First-principles data

CrOF in Cmcm
functional: r2SCAN+rVV10
density: 4.05 g/cm³
energy above competing phases: 76 meV/atom
cohesive energy: 5.19 eV/atom

ScNaSe₂ in R-3m
functional: DFT-r2SCAN
magnetic moment: 0.0 μB/atom

Mn₂PbBaO₆ in P6₃mc
functional: DFT-r2SCAN
largest atomic moment: 2.41 μB
magnetisation: 0.00 T
lead of parallel spins over the best other order: -80.9 meV per magnetic atom

Co₃OF₅ in P2₁/m
functional: DFT-r2SCAN
formation energy: -2.0 eV/atom

TlAg3O4 in Fm-3m
functional: DFT-r2SCAN
formation energy: -0.2 eV/atom

Li₂MgC₂O₆ in C2/m
functional: DFT-r2SCAN
density: 2.47 g/cm³
energy above competing phases: 33 meV/atom
cohesive energy: 5.45 eV/atom

ordered Zr₀.₅Ti₀.₅Cu in P4mm
functional: DFT-r2SCAN
density: 7.03 g/cm³
energy above competing phases: 47 meV/atom
cohesive energy: 4.65 eV/atom
states at Fermi level: 0.63 per eV per atom

magnesium bromate in P2₁
functional: DFT-r2SCAN
volume: 15 Å³/atom

AcBC₂N₂ in P2₁/m
functional: DFT-r2SCAN
magnetic moment: 0.0 μB/atom

FeNa₄O₃ in C2/m
functional: DFT-r2SCAN
formation energy: -1.4 eV/atom
experiment: FeNa4O3 (Cc): formation enthalpy = -1206 kJ/mol (298 K, acid solution calorimetry)

sodium nickel dioxide in Pmmn
functional: r2SCAN+rVV10
formation energy: -1.4 eV/atom

Ca2CuFeO3S in P4/nmm
functional: DFT-r2SCAN
density: 4.30 g/cm³
energy above competing phases: 15 meV/atom
cohesive energy: 5.14 eV/atom

NbTl₃Se₄ in I-43m
functional: HSEsol
volume: 30 Å³/atom

Ti₃Co₂ZnN₃ in P4/mmm
functional: DFT-r2SCAN
bulk modulus: 231 GPa

HgBa₂As₂ in Cmce
functional: r2SCAN+rVV10
formation energy: -1.0 eV/atom

Cs₂(ClO₄)₂·H₂O in P1
functional: r2SCAN+rVV10
magnetic moment: 0.0 μB/atom

B2 rhodium aluminide
functional: DFT-r2SCAN
density: 8.17 g/cm³
cohesive energy: 5.68 eV/atom
states at Fermi level: 0.22 per eV per atom
experiment: density = 8.1 g/cm³ (X-ray)

Ba2Pa2O7 in I4/mmm
functional: DFT-HSE06
calculated least direct gap: 5.12 eV

LiPd4Cd3 in P4/mmm, no spin
functional: DFT-r2SCAN
formation energy: -0.4 eV/atom

FeMnKAs₂ in Cccm
functional: DFT-r2SCAN
density: 4.37 g/cm³
energy above competing phases: -37 meV/atom
cohesive energy: 3.43 eV/atom

TaAu₂LiS₄ in P2/m
functional: HSE06+D3
formation energy: -0.6 eV/atom

RbHgF4 in I41/amd, transition: Néel
functional: r2SCAN fit to orders
Curie-Weiss temperature by the fit to orders: -163 K
magnon bandwidth by the fit to orders: 84 meV
magnon speed by the fit to orders: 59.5 km/s

PdFeF₆ in R-3
functional: r2SCAN+U
spin polarisation of a current along its best direction: 0.0 %
largest altermagnetic splitting: 0.00 eV
mean altermagnetic splitting: 0.000 eV

CsBa₇Ge₃Bi in Pm
functional: DFT-HSE06
calculated band gap: 0.5 eV